First-principles data

Task: estimate the DFT (PBE) result for Cr2HfNi9 [#139].
Answer: net moment 0.00 μB/atom

Task: estimate the r²SCAN+rVV10 result for Ba2O6RuTa [#225].
Answer: net moment 0.10 μB/atom

Q: What does TPSS give for Al2CrFeGe2 [#115] (+3% (100) biaxial strain, out-of-plane dimension fixed)?
A: The net moment is 0.51 μB/atom.

Task: estimate the DFT (PBEsol) result for AlC4CrTi6 [#187] (+1% isotropic strain within the (0001) plane).
Answer: net moment 0.19 μB/atom

Task: estimate the DFT (PBE) result for AlFeLa2O6 [#123] (remark: doubtful).
Answer: net moment 0.16 μB/atom

Q: What does r²SCAN+rVV10 give for MnPS3 [#12] (ε_[010] = +2.25%, uniaxial)?
A: The net moment is 0.00 μB/atom.

Measurements on CoO7Si2Sr2 (P-421m) find a saturation moment per atom of 0.2917 μB (single crystal, in a saturating field, 2 K, high-field magnetization up to 32 T).
Q: What does DFT (r2SCAN) give for melilite CoO7Si2Sr2?
A: The net moment is 0.00 μB/atom.

Q: What does DFT (PBEsol) give for TiV3O8 [P2/m] (at 5 GPa)?
A: The net moment is 0.25 μB/atom.

Q: What does DFT (PBEsol) give for LuRhCo [Imma] (+3% biaxial strain in the (001) plane)?
A: The net moment is 0.42 μB/atom.

Q: What does PBE+U give for CoF6NaTl2 [#2]?
A: The net moment is 0.00 μB/atom.

Task: estimate the DFT (PBE) result for LaGdO3 [P3m1] (-1% biaxial strain in the (0001) plane).
Answer: net moment 1.40 μB/atom

Q: What does DFT (PBEsol) give for CoHf2Ni3Si4 [#21] (ε_[100] = -3%, uniaxial)?
A: The net moment is 0.05 μB/atom.

Q: What does rev-vdW-DF2 give for Re2S3Se [#156]?
A: The net moment is 0.03 μB/atom.

Task: estimate the TPSS result for AlCo6Mo [#123].
Answer: net moment 0.54 μB/atom

Q: What does DFT (r2SCAN) give for RbFeF4 [P4/mmm] (+3% biaxial strain in the (001) plane)?
A: The net moment is 0.00 μB/atom.

Task: estimate the DFT-LDA result for B8 FeO.
Answer: net moment 0.00 μB/atom